| Crystal | Space group | Case | Functional | Volume per atom [Å³/atom] | observed |
|---|---|---|---|---|---|
| BaSbO3 | C2/m | +2.25% uniaxial strain along [001] | GGA-PBEsol | 15.2 | - |
| Ba2 Br1 Ga1 O3 | P4/nmm, tetragonal | at 3 GPa | r²SCAN | 17.9 | - |
| NaCl-type ZnTe | - | - | PET-OMAD-S (machine-learned potential) | 22.7 | ZnTe (F-43m): volume = 28.08 Å³/atom (diffraction) |
| Al2 Au2 Ca1 Sr1 | P3̄m1, trigonal | - | r²SCAN | 23.7 | - |